Computed values

formula & symmetry & method & remark & formation energy from the elements [eV atom⁻¹] & measured \\
\hline
neodymium nickel gold silicide (NdNiAuSi$_3$) & P$\bar{6}$m2, no. 187 & MACE-MPA-0 (machine-learned potential) & - & -0.40 & - \\
rutile germanium dioxide & P4$_2$/mnm, no. 136 & RPBE & doubtful: it includes the strain energy of another functional's geometry & -1.38 & formation enthalpy = -580.1 kJ/mol (298.15 K) \\